formula  space group  method  remark  ΔHf [eV/atom]  lab value
MoPt3Si5  #156  r2SCAN+rVV10  -  -0.32  -
LiTaTe2  P63/mmc  r²SCAN  -  -0.65  -
tantalum(IV) carbide (TaC)  #189  PET-MAD-S 1.6 (machine-learned potential)  -  -0.31  TaC (Fm-3m): formation enthalpy -35 kcal/mol, or -0.759 eV/atom (298 K)
Rb2TlAlCl6  #123  GGA-PBEsol  -  -1.44  -
La4InGa3O12  #2  GGA-PBEsol  -  -2.75  -
In2Pb  #225  GGA-PBEsol  -  0.15  -
BAl2P2As  P3m1  HSE  -  -0.38  -
Pt2Cu4Al9  #164  MS-PBEl  doubtful: it includes the strain energy of another functional's geometry  -0.51  -
rubidium dichloroiodate (RbICl2)  #194  GGA-PBEsol  -  -1.21  RbICl2 (Pnma): formation enthalpy -491.3 kJ/mol (powder, reaction calorimetry with aqueous silver nitrate)
LiHfNO  #59  GGA-PBEsol  -  -2.31  -
PdSiTe  #29  GGA-PBEsol  -  -0.36  -
dimanganese boride (Mn2B)  #140  GGA-PBEsol  -  -0.48  formation enthalpy -91.6 kJ/mol (tetragonal, 298 K)